DFT results

r2SCAN+rVV10 predicts that V_Cd× in Cd3MgTe4 [P-43m, #215] has a vacancy-induced change in total magnetic moment of 1.18 μ_B. r2SCAN predicts that Cu3Au-type Ir3Ti has a spin polarization of the current (negative for minority spin) of 0.00 %, a lowest plasma frequency ωp along any direction of 5.88 eV, a largest principal plasma frequency of 5.88 eV, a ρλ product of 8.1 10⁻¹⁶ Ω m², a ρλ along the best axis of 8.1 10⁻¹⁶ Ω m² and a ρ × λ (worst-case axis) of 8.1 10⁻¹⁶ Ω m². QSGW gives ScY2N3 [P-3m1, #164] a calculated Eg of 1.69 eV. r2SCAN gives v_N× in Ga2V4N [I41/amd, #141] (N-rich) a formation enthalpy of 2.79 eV. HSE06 gives α-BaZr(PO4)2 [C2/m] a calculated Eg of 6.21 eV. r2SCAN gives MnWB2 [Amm2, #38] a ΔHf of -0.44 eV/atom. r2SCAN+rVV10 predicts that Nb9RhSe20 [P-1, #2] has a cell volume per atom of 22.3 Å^3/atom. r2SCAN predicts that the (310) surface of CaCu4Sn2 [I4/mcm] has a r2SCAN E_ads(CO2, molecular) of -1.82 eV. r2SCAN+U predicts that VHf7Cr8F48 [I4/mmm, #139] has a mass density of 4.07 g/cc, a decomposition energy ΔEd (compound minus competing phases) of 49 meV/atom and a DOS at EF of 0.24 per eV per atom. r2SCAN predicts that NiOsSb4 [P21/c] has a cell volume per atom of 21.8 Å^3/atom. the study of doping limits (r2SCAN, against HSE06's band edges) gives ZnGaAlO4 [Cmcm] an n-type Fermi-level pinning position below the conduction band edge of 0.23 eV. r2SCAN gives a Ga15SbN16(310) slab [Im-3m, #229] a surface energy of 0.75 J/m2. G0W0 from r2SCAN, with spin-orbit coupling where it matters, at 300 K predicts that InSiSe3 [P-31m, #162] (start: r²SCAN, carriers: electrons) has a m*_DOS (electrons, G0W0) of 0.14 mₑ. r2SCAN predicts that GdCo4B4 [P42/nmc] has a mass density of 8.29 g/cc, a decomposition energy ΔEd (compound minus competing phases) of 22 meV/atom, a cohesive energy of 5.69 eV/atom and a DOS at EF of 0.29 per eV per atom. r2SCAN predicts that SnTb2Te [I41/amd, #141] has a modulus of rigidity of 37 GPa and a tensile modulus of 91 GPa. G0W0 from r2SCAN (with r2SCAN's spin-orbit coupling added) predicts that Rb2TeO3 [C2/m] has a calculated spin-orbit-corrected G0W0 minimum direct gap of 6.38 eV and a calculated difference between the direct and fundamental band gaps (G0W0+SOC) of 0.13 eV. r2SCAN gives In10Si2O19 [Pm, #6] a ΔHf of -1.88 eV/atom. PBEsol predicts that CaHf23N12 [Pmm2] has a cell volume per atom of 15.2 Å^3/atom. r2SCAN predicts that a Co17Zr2(10-10) slab [R-3m, #166] has a surface energy of 2.37 J/m2. r2SCAN+rVV10 gives a B3 MgTe(110) slab (atoms: as cut) an IE (semilocal DFT) of 5.27 eV and a semi-local DFT electron affinity (EA) of 2.18 eV. r2SCAN+rVV10 gives TlO(CH4N2)(CH4PO3N2)(CH5PO3N2)2(OH)2 [P1] a ΔHf of -0.76 eV/atom. r2SCAN gives CsAlSiO4 [Pnma] a cell volume per atom of 16.4 Å^3/atom. In the lab, CsAlSiO4 (Pna21) shows a volume of 16.22 Å³/atom (diffraction). a hybrid's calculation of manganese's light (HSE06 ΔSCF on r2SCAN+U's structure, scaled to measurement) gives ZnCa4O5 [R-3m, #166] (ion: Mn2+, site: Ca) an emission energy Eem of Mn²⁺ of 1.771 eV. HSE06 (on a learned potential's structures, which DFT didn't relax again where its forces were small, with any size correction from that potential's own relaxations, and in HSE06's lattice) gives pyrochlore Lu2Ge2O7 [Fd-3m] an Em (Cu_i, lowest-barrier path, HSE06) of 2.036 eV.